According to r2SCAN+rVV10, tetragonal PbSi₇ [I4̄2m] has an elastic constant C44 of 67.63 GPa, a Poisson's ratio (Hill average) of 0.231, a longitudinal speed of sound in a polycrystal of 6.462 km/s, a transverse speed of sound in a polycrystal of 3.824 km/s and an elastic Debye temperature of 450.3 K.
At the PBEsol level, cubic CoTi [Pm3̄m] (remark: not the ground state) shows an elastic constant C44 of 64.73 GPa and a largest spin moment on one atom of 0.750 μB. Experimentally, it has a C44 of 68 GPa (rectangular parallelepiped resonance).
According to PBE+D3(BJ), rhombohedral Sb₂Se₃ has an elastic constant C44 of 31.18 GPa and a Poisson's ratio (Hill average) of 0.235.
According to MACE-MPA-0 (machine-learned potential), rhombohedral Cu₄MgO₅ [R3m] has an elastic constant C44 of 13.65 GPa.
At the LDA level, cubic ZrN [Fm3̄m] (constrained to the TiN lattice) shows an elastic constant C44 of 129.0 GPa, a Poisson's ratio (Hill average) of 0.332, a longitudinal speed of sound in a polycrystal of 10.56 km/s, a transverse speed of sound in a polycrystal of 5.301 km/s and an elastic Debye temperature of 846.4 K. When unstrained ZrN (B1, Fm-3m) is measured, the Debye temperature is 515 K (calorimetric, computed per mole of metal atoms only, low-temperature specific heat).
According to MACE-MPA-0+D3(BJ) (machine-learned potential), rhombohedral NbTaNa₂O₆ [R3] has an elastic constant C44 of 30.11 GPa, a Poisson's ratio (Hill average) of 0.279, a longitudinal speed of sound in a polycrystal of 5.115 km/s, a transverse speed of sound in a polycrystal of 2.833 km/s and an elastic Debye temperature of 399.9 K.
At the MACE-MPA-0 (machine-learned potential) level, tetragonal NbHfPb₂O₆ [P4/mmm] shows an elastic constant C44 of 39.38 GPa.
At the SevenNet-0 (machine-learned potential) level, rhombohedral ordered In₁.₅Al₀.₅O₃ [R3] shows an elastic constant C44 of 59.85 GPa, a Poisson's ratio (Hill average) of 0.323, a longitudinal speed of sound in a polycrystal of 6.167 km/s, a transverse speed of sound in a polycrystal of 3.151 km/s and an elastic Debye temperature of 458.9 K.
At the SevenNet-l3i5 (machine-learned potential) level, tetragonal Nb₂S₅ [I4/mmm] shows an elastic constant C44 of 7.93 GPa and a Poisson's ratio (Hill average) of 0.422.
According to SevenNet-l3i5 (machine-learned potential), LiBSiS4 [I-4] has an elastic constant C44 of 34.94 GPa, a Poisson's ratio (Hill average) of 0.256, a longitudinal speed of sound in a polycrystal of 5.838 km/s, a transverse speed of sound in a polycrystal of 3.342 km/s and an elastic Debye temperature of 417.4 K.
At the MACE-MPA-0 (machine-learned potential) level, tetragonal ordered Sc₀.₅Ga₀.₅N [P4/mmm] shows an elastic constant C44 of 120.2 GPa, a Poisson's ratio (Hill average) of 0.258, a longitudinal speed of sound in a polycrystal of 7.875 km/s, a transverse speed of sound in a polycrystal of 4.500 km/s and an elastic Debye temperature of 673.1 K.
According to PBEsol, cubic Ru [Fm3̄m] has an elastic constant C44 of 276.0 GPa, a Poisson's ratio (Hill average) of 0.248, a longitudinal speed of sound in a polycrystal of 7.019 km/s, a transverse speed of sound in a polycrystal of 4.063 km/s and an elastic Debye temperature of 565.8 K. Measurements on Ru (A3, P63/mmc) find a Debye temperature of 580 K. Measurements on Ru (P63/mmc) find a longitudinal speed of sound of 6530 m/s. Measurements on Ru (hcp, P63/mmc) find a Poisson's ratio of 0.25 and a transverse speed of sound of 3.74 km/s.
According to SevenNet-l3i5 (machine-learned potential), rhombohedral Zn₃Cu₂O₅ [R3m] has an elastic constant C44 of 7.53 GPa, a Poisson's ratio (Hill average) of 0.441, a longitudinal speed of sound in a polycrystal of 5.169 km/s, a transverse speed of sound in a polycrystal of 1.675 km/s and an elastic Debye temperature of 247.0 K.
At the PET-OMAD-S (machine-learned potential) level, tetragonal Al₅Ag₃ [P4/mmm] shows an elastic constant C44 of 12.44 GPa, a Poisson's ratio (Hill average) of 0.386, a longitudinal speed of sound in a polycrystal of 4.596 km/s, a transverse speed of sound in a polycrystal of 1.979 km/s and an elastic Debye temperature of 262.8 K.
According to LDA, tetragonal ZrSiTe [P4/nmm] has an elastic constant C44 of 57.23 GPa, a Poisson's ratio (Hill average) of 0.194, a longitudinal speed of sound in a polycrystal of 4.459 km/s, a transverse speed of sound in a polycrystal of 2.748 km/s and an elastic Debye temperature of 328.0 K.
According to SevenNet-0 (machine-learned potential), rhombohedral NaSbSe₂ [R3̄m] has an elastic constant C44 of 17.28 GPa, a Poisson's ratio (Hill average) of 0.303, a longitudinal speed of sound in a polycrystal of 3.561 km/s, a transverse speed of sound in a polycrystal of 1.892 km/s and an elastic Debye temperature of 210.8 K.